formula & symmetry & case & expt. & functional & remark & result \\
\hline
SnCSi & #156 & - & - & DFT-LDA & - & average DOS within approximately ±0.2 eV of the Fermi level 0.352 states/eV per atom \\
CaSnTeO₆ & #149 & - & - & HISS+SOC & - & calculated E_gap 5.60 eV \\
Cr₃WSb₈ & #89 & -2.4% biaxial strain in the (110) plane & - & optPBE-vdW & - & magnetic moment 0.61 μB per atom \\
KTaO₂ & #194 & - & - & DFT (PBEsol) & - & frequency of the lowest Γ-point optical mode (negative values denote imaginary frequencies) 54.29 cm-1 \\
AgCuZnSiSe₄ & #82 & -1% biaxial strain in the (100) plane & - & PET-MAD-S 1.6 (machine-learned potential) & - & volume 22.5 Å3/atom \\
NbTaS3Se & P3m1 & - & - & rVV10 & - & formation energy per atom -1.05 eV per atom \\
VNbCN & #166 & - & - & DFT (PBEsol) & - & C33 530.6 GPa; C44 172.7 GPa; ν_VRH 0.267; speed of sound (longitudinal, polycrystalline) 8.692 km/s; aggregate shear-wave velocity VS 4.899 km/s; Debye characteristic temperature from elastic data 759.4 K \\
Mg₄In₃Ga & #123 & - & - & r2SCAN meta-GGA & - & formation energy per atom -0.13 eV per atom \\
Mo₂Sn₂PtS₁₀ & #164 & - & - & rVV10 & - & C13 19.05 GPa; C33 43.20 GPa; C44 13.79 GPa; largest atomic spin magnetic moment 0.092 Bohr magnetons; ν_VRH 0.250 \\
A15 Zr₃Sn & - & - & volume = 22.31 Å³/atom (diffraction) & rev-vdW-DF2 & - & volume 22.0 Å3/atom \\
BaSr₂Cu₆Ga₃ & #12 & - & - & DFT (PBEsol) & doubtful & average DOS within approximately ±0.4 eV of the Fermi level 0.539 states/eV per atom \\
Ba₅SrZrO₈ & #71 & - & - & DFT (PBEsol) & - & one-third of the trace of the high-frequency dielectric tensor 3.965; directionally averaged long-wavelength refractive index 1.991 \\
CsPbTlCl6 & P312 & +1% biaxial strain in the (11-20) plane & - & r2SCAN meta-GGA & - & volume 38.4 Å3/atom \\
PtCu & Pm-3m & - & PtCu (hongshiite, R-3m): density = 15.63 g/cm³ & r2SCAN meta-GGA & - & a-axis lattice constant 2.992 Å; D_calc 16.04 g cm⁻³; average nearest-neighbor distance ⟨dNN⟩ 2.591 Å \\
alpha-Sr₂VO₄ & - & - & - & PBEsol+SOC & - & average DOS within approximately ±0.2 eV of the Fermi level 0.323 states/eV per atom; largest atomic spin magnetic moment 0.731 Bohr magnetons; magnitude of the largest atomic orbital magnetic moment 0.025 Bohr magnetons \\
BaCaBi₂O₄I₂ & #38 & - & - & MACE-MPA-0 (machine-learned potential) & - & maximum zone-centre phonon frequency ω_max of the modelled cell 521.0 cm-1; formation energy referenced to the Cmcm phases of CaBiO₂I and BaBiO₂I 14.83 meV per atom \\
Tl3TaS4 & I-43m & - & - & r2SCAN meta-GGA & without LO-TO splitting & highest phonon wavenumber at q = 0 (without LO–TO splitting) 429 cm-1 \\
Cu₄AlGaS₆ & #8 & - & - & MACE-MPA-0 (machine-learned potential) & - & bulk modulus B0 73 GPa \\
Cs₄H₃F & #139 & - & - & r2SCAN+SOC & - & hole effective mass (harmonic mean over directions) 0.714 m₀ \\
WCuAl₄ & #123 & - & - & EAM (force field) & doubtful: it relaxed to a cell whose proportions differ from the given one's by over 8% & volume 19.2 Å3/atom \\
ScGe₂ & #63 & - & - & LDA (VWN) & - & average DOS within approximately ±0.2 eV of the Fermi level 0.420 states/eV per atom \\
Mg₂NiAl₃ & #194 & - & - & optB86b-vdW & - & formation energy per atom -0.25 eV per atom \\
D022 NbAl₃ & - & - & - & WC & - & average DOS within approximately ±0.2 eV of the Fermi level 0.166 states/eV per atom; average Fermi velocity 2.869 10⁵ m/s \\
VMoGe₄ & #12 & - & - & SevenNet-0 (machine-learned potential) & without LO-TO splitting & highest phonon wavenumber at q = 0 (without LO–TO splitting) 208 cm-1 \\
TaTi₃C₂ & #164 & - & - & optB88-vdW & - & average DOS within approximately ±0.4 eV of the Fermi level 0.837 states/eV per atom \\
PtGeSi & #129 & - & - & SevenNet-0 (machine-learned potential) & - & C44 20.21 GPa; ν_VRH 0.416; speed of sound (longitudinal, polycrystalline) 3.953 km/s; aggregate shear-wave velocity VS 1.496 km/s; Debye characteristic temperature from elastic data 194.9 K \\
La2Co2GeSi & P4mm & - & - & N12 & - & magnetic moment 0.11 μB per atom \\
Al₆PAs₅ & #156 & - & - & DFT-LDA & doubtful: it includes the strain energy of another functional's geometry & formation energy per atom -0.51 eV per atom \\
EuLaPt₂Zn₂ & #164 & - & - & MACE-MPA-0 (machine-learned potential) & - & bulk modulus B0 65 GPa \\
hexagonal FeGe & P6/mmm & -2.4% uniaxial strain along [1-100] & unstrained FeGe (hexagonal, P6/mmm): ordered moment = 1.7 μB (for Fe, neutron diffraction) & DFT (PBEsol) & - & average DOS within approximately ±0.2 eV of the Fermi level 0.777 states/eV per atom; spin polarization P close to the Fermi level -58.64 %; largest atomic spin magnetic moment 1.510 Bohr magnetons; strain-induced change in total energy 5.712 meV per atom; uniaxial stress (+ tensile, − compressive) -5.433 GPa \\
TaCuZn2 & P4mm & - & - & PET-OMat-S (machine-learned potential) & - & frequency of the lowest Γ-point optical mode (negative values denote imaginary frequencies) 102.8 cm-1 \\
PdNb2S4Se2 & C2/m & - & - & r2SCAN meta-GGA & doubtful: it includes the strain energy of another functional's geometry & formation energy per atom -0.93 eV per atom \\